{"compound": "AlGaMg6", "space_group": "P4/mmm", "system": "on the lattice of Mg6AlSn", "method": "DFT (PBEsol)", "calculated energy gap [eV]": 0.00}
{"compound": "GeSb2Se2Te2", "space_group": "R-3m", "system": "+2% biaxial strain in the (10-10) plane, other dimensions held", "method": "DFT (r2SCAN)", "calculated energy gap [eV]": 0.00}
{"compound": "Ag2InAlSe4", "space_group": "I-4", "method": "DD-RSH-CAM", "calculated energy gap [eV]": 2.00}
{"compound": "TeZr2", "space_group": "P-3m1", "method": "hybrid DFT (HSE06)", "calculated energy gap [eV]": 0.00}
{"compound": "AgF", "space_group": "P63/mmc", "method": "DFT (PBEsol)", "calculated energy gap [eV]": 0.00, "experiment": "AgF (phase not stated): band gap = 2.8 eV (single crystal, indirect)"}
{"compound": "scheelite LaNbO4", "method": "hybrid DFT (HSE06)", "calculated energy gap [eV]": 5.89, "experiment": "LaNbO4 (monoclinic fergusonite, C2/c): band gap = 4.35 eV (powder, UV-vis diffuse reflectance)"}
{"compound": "O1-NiO2", "space_group": "P-3m1", "system": "+1.5% shear strain between [11-20] and [0001]", "method": "RS-DDH", "calculated energy gap [eV]": 2.40}
{"compound": "Co2MoW3", "space_group": "Fmm2", "method": "MS1", "calculated energy gap [eV]": 0.00}
{"compound": "Bi2In5PSb2", "space_group": "R3m", "system": "on the lattice of Ga5PBi2Sb2", "method": "MS-B86bl", "calculated energy gap [eV]": 0.00}
{"compound": "Sc2S", "space_group": "P4/nmm", "system": "-0.75% biaxial strain in the (100) plane", "method": "WC", "calculated energy gap [eV]": 0.00}
{"compound": "AlN", "space_group": "P42/mnm", "system": "at 3 GPa", "method": "DFT (LDA)", "calculated energy gap [eV]": 4.01, "experiment": "AlN (hexagonal, P63mc) at ambient pressure: band gap = 6.3 eV"}
{"compound": "Al3Hf2MnTi", "space_group": "P6mm", "method": "hybrid DFT (HSE06)", "remark": "doubtful", "calculated energy gap [eV]": 0.00}
{"compound": "wurtzite BeO", "space_group": "P63mc", "system": "-1% uniaxial strain along [1-100]", "method": "hybrid DFT (HSE06)", "calculated energy gap [eV]": 9.64, "experiment": "unstrained BeO (wurtzite, P63mc): band gap = 10.6 eV"}
{"compound": "AlMoNbRh", "space_group": "P4mm", "method": "OFR2", "calculated energy gap [eV]": 0.00}
{"compound": "PbFBr", "space_group": "P21/m", "method": "DD-RSH-CAM", "calculated energy gap [eV]": 4.62}
{"compound": "As4CdGa4S", "space_group": "R3m", "method": "hybrid DFT (HSE06)", "calculated energy gap [eV]": 1.30}
{"compound": "NiPdSr", "space_group": "Imma", "method": "HISS", "calculated energy gap [eV]": 0.00}
{"compound": "InN4Sc2Y", "space_group": "Cmmm", "method": "DD-r2SCANH", "calculated energy gap [eV]": 1.78}
{"compound": "full-Heusler AlFe2Nb", "space_group": "Fm-3m", "system": "+2% biaxial strain in the (110) plane, other dimensions held", "method": "DFT (r2SCAN)", "calculated energy gap [eV]": 0.49}
{"compound": "In3AlBi4", "space_group": "Pm", "method": "HLE17", "calculated energy gap [eV]": 0.00}
{"compound": "PtS10Sn2Ti2", "space_group": "P-3m1", "system": "on the lattice of Zr2Sn2PtS10", "method": "hybrid DFT (HSE06)", "calculated energy gap [eV]": 1.02}
{"compound": "Mg2SeTe", "space_group": "P3m1", "system": "at 4.5 GPa", "method": "revPBE0", "calculated energy gap [eV]": 3.59}
{"compound": "B3In2N5", "space_group": "I-4m2", "system": "at 2 GPa", "method": "DFT (LDA)", "calculated energy gap [eV]": 0.64}
{"compound": "HfNb4", "space_group": "R-3m", "method": "hybrid DFT (HSE06)", "calculated energy gap [eV]": 0.00}
{"compound": "Al2Ga2NSb3", "space_group": "Cm", "method": "hybrid DFT (HSE06)", "calculated energy gap [eV]": 0.00}
{"compound": "CuGaHg2SSeTe2", "space_group": "P1", "method": "HISS+SOC", "calculated energy gap [eV]": 0.99}
{"compound": "Cd2BeSeTe2", "space_group": "Imm2", "method": "HISS+SOC", "calculated energy gap [eV]": 1.87}
{"compound": "WMoN", "space_group": "P4/nmm", "system": "on the lattice of VMoN", "method": "DFT (PBEsol)", "calculated energy gap [eV]": 0.00}
{"compound": "La2Pd2Si", "space_group": "Immm", "method": "DFT (r2SCAN)", "calculated energy gap [eV]": 0.00}
{"compound": "Ag2SrZn2Zr", "space_group": "P-3m1", "method": "hybrid DFT (HSE06)", "calculated energy gap [eV]": 0.00}
{"compound": "Y2InCu3", "space_group": "P4mm", "method": "DFT (LDA)", "calculated energy gap [eV]": 0.00}
{"compound": "Ag2SSe3SiZn", "space_group": "Cm", "system": "-2.4% biaxial strain in the (100) plane", "method": "DD-r2SCANH", "calculated energy gap [eV]": 1.92}